Task: estimate the HSE06 result for Ca2Ir2Al in Immm.
Answer: density of states within about 0.4 eV of the Fermi level 0.299 states/eV per atom

Q: What does optPBE-vdW give for WSi4C5 in R3m (remark: doubtful: the cell's symmetry or starting geometry may have kept it from a lower structure)?
A: The density of states within about 0.4 eV of the Fermi level is 0.255 states/eV per atom.

Task: estimate the LDA result for URhSn in P-62m.
Answer: density of states within about 0.4 eV of the Fermi level 2.081 states/eV per atom, spin polarisation near the Fermi level 74.03 % and largest spin moment on one atom 1.958 μB
When it is measured, the ordered moment is 2.1 μB (for U, neutron scattering).

Task: estimate the r2SCAN result for Sb substituting for Ge in La2Cu2GeSn in P-6m2 (1 in 4).
Answer: density of states within about 0.4 eV of the Fermi level 0.553 states/eV per atom

Q: What does PBEsol give for copper-site platinum in L12 PdCu3 in Pm-3m (1 in 24)?
A: The density of states within about 0.4 eV of the Fermi level is 0.443 states/eV per atom.

Q: What does v2-sregTM give for a neutral vacancy on the molybdenum sublattice in Ti2MoRu in P4/mmm (32-atom cell)?
A: The density of states within about 0.4 eV of the Fermi level is 0.937 states/eV per atom.

Q: What does r2SCAN give for rhodium-site iron in CrIr2Rh in Ama2 (1 in 8)?
A: The density of states within about 0.4 eV of the Fermi level is 0.895 states/eV per atom, the spin polarisation near the Fermi level is 30.99 %, the net spin moment of the cell is 14.63 μB and the largest spin moment on one atom is 3.268 μB.

Task: estimate the HSE06 result for nickel-site palladium (site 3 of 3) in LaY2Ni9 in C2/m (1 in 27).
Answer: density of states within about 0.4 eV of the Fermi level 0.548 states/eV per atom